Simulation summary

| crystal | space group | system | expt. | theory | remark | cell volume per atom [Å³ per atom] |
|---|---|---|---|---|---|---|
| tetragonal Nb4N5 | I4/m, no. 87 | +1.6% biaxial strain in the (001) plane | unstrained Nb4N5 (I4/m): volume 11.28 Å³/atom (diffraction) | PET-MAD-S 1.6 (machine-learned potential) | - | 11 |
| tetragonal Ta4Al | I4/m, no. 87 | - | - | EAM (force field) | doubtful: it relaxed to a cell whose proportions differ from the given one's by over 8% | 18 |
| Ca7MgSi4 | P-43m | - | - | PBEsol | - | 29 |
| trigonal CV2 | P-3m1, no. 164 | -1.2% uniaxial strain along [11-20] | unstrained CV2 (Pbcn): volume 10.99 Å³/atom (diffraction) | PBEsol | - | 11 |
| orthorhombic Hf3CP2 | Immm, no. 71 | - | - | MACE-MPA-0 (machine-learned potential) | - | 16 |
| Ti3Te5Se | R3 | - | - | optB88-vdW | - | 28 |
| orthorhombic BiSe2 | Ibam, no. 72 | - | - | HSE06 | - | 28 |
| orthorhombic BeHg2Te3 | Cmc2_1, no. 36 | - | - | r2SCAN+D3(BJ)-ATM | - | 30 |
| YSc3S6 | Cm | - | - | PET-OMAD-S+D3(BJ) (machine-learned potential) | - | 20 |
| trigonal InAlWO6 | P-31c, no. 163 | +3% biaxial strain in the (0001) plane | - | r2SCAN+D3(BJ)-ATM | - | 11 |
| tetragonal InAlSe2 | I4/mcm, no. 140 | - | - | PET-OMAD-S (machine-learned potential) | - | 25 |
| tetragonal Sr4CaO5 | I4/m, no. 87 | - | - | r2SCAN+D3(BJ) | - | 16 |
| cubic ScAl3Ir4 | Im-3m, no. 229 | - | - | PBEsol | - | 14 |
| Zr2Si3C5 | Imm2 | - | - | PBEsol | - | 11 |
| trigonal GaAl3N3As | P3m1, no. 156 | - | - | PET-OMAD-S (machine-learned potential) | - | 13 |
| baddeleyite-type NbNO | P2_1/c, no. 14 | - | volume 10.65 Å³/atom (diffraction) | LDA | - | 10 |
| trigonal Ga4N2PAs | P3m1, no. 156 | - | - | r2SCAN | - | 16 |
| tetragonal CaHfIr2Al | I-4m2, no. 119 | - | - | PBEsol | - | 20 |
| InGaAl2P4 | R3m | - | - | PBEsol | - | 22 |
| tetragonal AuAg3 | I4/mmm, no. 139 | -3% biaxial strain in the (001) plane | - | vdW-DF3-opt2 | - | 17 |
| Zr2PdAl3 | R-3m | +3% uniaxial strain along [1-100] | - | r2SCAN | - | 18 |
| cubic Cs2LiYI6 | Fm-3m, no. 225 | - | - | SevenNet-0 (machine-learned potential) | - | 44 |
| orthorhombic MoNbPd4 | Pmmm, no. 47 | - | - | PBEsol | - | 15 |
| tetragonal CuRh2Pt | I4/mmm, no. 139 | - | - | PBEsol | - | 13 |